Crystal & Space group & System & expt. & Theory & Remark & Result \\
\hline
HgZnSe$_2$ & R3m, rhombohedral & - & - & DFT-PBEsol & - & formation enthalpy -0.4 eV/atom \\
HfTaN$_2$ & P$\bar{6}$m2, hexagonal & - & - & PET-OMAD-S (machine-learned potential) & - & formation enthalpy -1.6 eV/atom \\
zinc-blende gallium arsenide & F$\bar{4}$3m, cubic & - & electron mass = 0.067 m_e (bulk) & PBE+D3 & doubtful: the gap is so narrow that the bands may be inverted & electron band mass 0.02 m₀ \\
rock-salt titanium nitride & - & - & - & DFT-r2SCAN & - & e-ph coupling constant 0.760; electronic mean free path at T = 300 K 3.712 nm \\
Al3N2As & P3m1 & - & - & DFT-PBE & - & mean density of states in a window of roughly ±0.2 eV centred on E$_F$ 0.183 states/eV per atom \\
rock-salt sodium fluoride & - & - & - & PBE+D3 & - & electron band mass 0.56 m₀ \\
HgZnSSe & R3m, rhombohedral & - & - & DFT-PBE & - & G$_H$ 19.19 GPa; E$_{VRH}$ 51.21 GPa; elastic constant C$_{11}$ 75.98 GPa; elastic constant C$_{12}$ 34.53 GPa; elastic constant C$_{13}$ 36.35 GPa; elastic constant C$_{33}$ 101.6 GPa \\
cadmoselite (cadmium selenide) & - & - & formation enthalpy = -32.6 kcal/mol (300 K) & DFT-PBEsol & - & formation enthalpy -0.6 eV/atom \\
rock-salt magnesium oxide & - & - & bulk modulus = 163 GPa (periclase) & DFT-PBEsol & - & bulk modulus B 158 GPa \\
cubic Na3Sb & Fm-3m & - & Na3Sb (hexagonal, Na3As type, P63/mmc): band gap = 1.1 eV (n-type) & PBE+SOC & - & theoretical min. direct gap 0.348 eV \\
lithium antimonide & Fm$\bar{3}$m, cubic & [111] axis strained uniaxially by -1% & - & DFT-PBEsol & - & ΔE vs. the undeformed cell 0.637 meV/atom; uniaxial normal stress (compression negative) -1.052 GPa \\
w-boron nitride & - & -1.6% biaxial strain parallel to (11$\bar{2}$0) & - & DFT-PBE & - & orientationally averaged effective hole mass (harmonic average) 0.694 m₀ \\
rock-salt CaTe & Fm-3m & - & optical gap = 4.1 eV & HSEsol & - & theoretical electronic band gap 2.2 eV \\
half-Heusler MgAuSn & F-43m & - & - & DFT (LDA) & - & mean density of states in a window of roughly ±0.2 eV centred on E$_F$ 0.333 states/eV per atom; average band velocity magnitude at E$_F$ 10.26 10⁵ m/s \\
TaWMoAl & F$\bar{4}$3m, cubic & - & - & SevenNet-l3i5 (machine-learned potential) & without LO-TO splitting & maximum zone-center phonon frequency (no LO-TO splitting) 285 cm-1 \\
AlBN$_2$ & R3m, rhombohedral & -3% biaxial (11$\bar{2}$0) strain at constant perpendicular cell length & - & DFT-PBE & - & ΔE vs. the undeformed cell 33.45 meV/atom; average in-plane stress (tensile positive) -21.81 GPa \\